Compound; Symmetry; System; Theory; Remark; Result; measured
MnP-type cobalt monophosphide; -; -; DFT-PBEsol; -; V/N 11 Å³ per atom; volume = 11.66 Å³/atom (diffraction)
Sn2Si2CGe3; Amm2; -; DFT-PBE; -; calculated energy band gap 0.0 eV; -
beta-trisilicon tetranitride; -; biaxial ε∥ = +2.4%, (0001) plane; MACE-MPA-0+D3(BJ) (machine-learned potential); without LO-TO splitting; top zone-centre optical mode 944 cm-1; unstrained Si3N4 (P63/m): highest zone-centre phonon = 1047 cm⁻¹ (Raman)
Rb2MoO4; C2/m; +3% uniaxial strain along [100]; MACE-MPA-0 (machine-learned potential); -; "total energy per atom referenced to zero strain 1.497 meV per atom; σ (uniaxial, tension positive) 0.682 GPa"; -
B2 HfRu; -; -; CHGNet 0.3.0 (machine-learned potential); -; "Hill-averaged shear modulus GH 20.27 GPa; Young's modulus (Voigt–Reuss–Hill average) 58.87 GPa; C11 230.8 GPa; C12 194.2 GPa; C44 21.71 GPa; ν_VRH 0.453"; -
SiGe; Pnma; +2% uniaxial strain along [010]; GFN1-xTB (tight binding); -; "total energy per atom referenced to zero strain 3.035 meV per atom; σ (uniaxial, tension positive) 2.106 GPa"; -
BaSrZrPbO6; Pmmm; -; DFT-PBE; doubtful; direction-averaged hole mass mh (harmonic mean) 1.165 m₀; -
barium monogermanide; Cmcm; -; DFT (LDA); -; "electronic density of states near the Fermi level (within about 0.2 eV) 0.311 states/eV per atom; Hill-averaged shear modulus GH 17.82 GPa; Young's modulus (Voigt–Reuss–Hill average) 45.96 GPa"; -
YSc2InN4; I-4m2; +1.6% axial strain along [110] at fixed cross-section; DFT (LDA); -; calculated energy band gap 0.6 eV; -
anatase iridium(IV) oxide; I41/amd; -; WC; doubtful: it includes the strain energy of another functional's geometry; ΔE relative to the rutile structure 303.1 meV per atom; -
AuGaSe2; P4/nmm; -; MACE-MPA-0 (machine-learned potential); doubtful: it includes the strain energy of another functional's geometry; ΔEf -0.2 eV atom⁻¹; -
RuIrO4; P21/c; -; SCAN; -; electronic density of states near the Fermi level (within about 0.4 eV) 0.556 states/eV per atom; -
MgRh; Pm-3m; lattice fixed to that of MgAg; PBE+SOC; -; Fermi velocity averaged over the Fermi surface 4.540 10⁵ m/s; -
TaW2MoS8; Pmm2; -2% uniaxial strain along [100]; r2SCAN+rVV10; -; V/N 18 Å³ per atom; -
silver aluminium oxide; P4/mmm; -; PBE+D3(BJ); doubtful; electronic density of states near the Fermi level (within about 0.2 eV) 0.135 states/eV per atom; -
ordered In0.75Ga0.25P; P-43m; -; PET-OMat-S (machine-learned potential); -; compression modulus 62 GPa; -
Pb3C2Ge; P3m1; -; DFT (LDA); doubtful: the k-mesh, or the interpolation on it, may be too coarse; electronic density of states near the Fermi level (within about 0.2 eV) 0.223 states/eV per atom; -
CuMnO2; P-1; at 3 GPa; DFT (r2SCAN); -; net magnetic moment μ 0.0 μB per atom; -
Nb4CN2; I4/mmm; biaxial ε∥ = +1.5%, (001) plane; DFT (r2SCAN); -; "cell length a 4.488 Å; lattice constant c 8.639 Å; ρ 7.858 g/cm^3; mean nearest-neighbour (NN) spacing 2.137 Å; shortest center-to-vertex distance in the N coordination polyhedron 2.160 Å; largest N–ligand distance in the first coordination shell 2.244 Å"; -
Al2PbSnO6; P4/mmm; -; MACE-MPA-0 (machine-learned potential); -; lowest zone-center optical phonon frequency (negative if imaginary) -293.3 cm-1; -
ordered Cd0.25Zn0.75S; Pm; biaxial ε∥ = -2.4%, (100) plane; DFT-PBEsol; -; static dielectric constant κ 9; -
ordered Sn0.25Ge0.75; P3m1; -; DFT (r2SCAN); -; ΔEf 0.1 eV atom⁻¹; -
Pd3NiGeSi3; Pm; -; PET-OMat-S (machine-learned potential); -; compression modulus 139 GPa; -
lithium chloride; F-43m; -; DFT-PBEsol; doubtful; ν_VRH 0.359; LiCl (rock salt, Fm-3m): Poisson's ratio = 0.248 (295 K, Hill average of single-crystal constants, ultrasonic pulse)